Computed values

antifluorite K2Se (Fm-3m) by TASK => conduction-band effective mass 0.42 m_e
BaSrHfTiO6 (F-43m, No. 216), ε_biax = -2.25% in the (001) plane by DFT-PBEsol => theoretical direct band gap 2.454 eV
Sn3Ge3N8 (R3, No. 146) by PET-OMAD-S (machine-learned potential) => lowest optical-branch frequency at the BZ center (negative for an imaginary mode) 89.94 cm⁻¹
FeS (P4/nmm) by DFT (LDA) (remark: without LO-TO splitting) => highest optical phonon frequency at Γ 433 cm⁻¹
CaCr4O8 (R-3m, No. 166) by DFT-PBEsol => volume per atom 12 Å3/atom
ReO3-type tungstia, ε_biax = +0.8% in the (001) plane by GW (G₀W₀@LDA) => theoretical direct band gap 2.309 eV; vs lab value: unstrained WO3 (P21/c): smallest direct gap = 3.5 eV (direct optical gap, photoelectrochemical)
SnTiTe4 (P-3m1, No. 164), at a pressure of 6 GPa by rev-vdW-DF2 => D(E) averaged from about 0.2 eV below to about 0.2 eV above EF 0.601 states/eV per atom
ZrN (P63/mmc) by DFT-PBEsol => calculated density 7.402 g cm⁻³, mean nearest-neighbour distance 2.278 angstrom, a 3.165 angstrom, c-axis lattice parameter 5.442 angstrom, avg. NN distance at the Zr site (6 neighbors) 2.278 angstrom; vs lab value: ZrN (Fm-3m): density = 7290 kg/m³ (theoretical pore-free density)
LiMg6GaO8 (P4/mmm, No. 123) by DFT-PBE => volume per atom 10 Å3/atom
TlTi5Se8 (C2/m, No. 12), at a pressure of 2 GPa by GFN1-xTB (tight binding) (remark: doubtful: it relaxed to a cell whose proportions differ from the given one's by over 8%) => volume per atom 19 Å3/atom; vs lab value: TlTi5Se8 (C2/m) at ambient pressure: volume = 21.22 Å³/atom (diffraction)
CuSnO2, sheet, -0.75% biaxial strain in its plane by DFT-PBE (remark: doubtful) => D(E) averaged from about 0.2 eV below to about 0.2 eV above EF 0.238 states/eV per atom, average in-plane stress σ2D (+ tensile, − compressive) -0.853 N/m
Li2AuSn (F-43m, No. 216) by revTPSS => theoretical band gap Eg 0.0 eV
TiIrCoNi (Pmmm, No. 47) by DFT-PBE => enthalpy of formation -0.5 eV atom⁻¹
trigonal barium silicide (P-3m1, No. 164) by DFT (LDA) => D(E) averaged from about 0.2 eV below to about 0.2 eV above EF 0.370 states/eV per atom
YGaAl2N4 (P-42m, No. 111) by WC => directional harmonic mean hole mass ⟨1/mh*⟩⁻¹ 1.549 m_e
Co5Ge2Si3 (C2/m, No. 12), ε_biax = -1.5% in the (001) plane by DFT-PBEsol => first-shell Ge bond distance (max.) 2.724 angstrom, (001) out-of-plane strain 2.270 %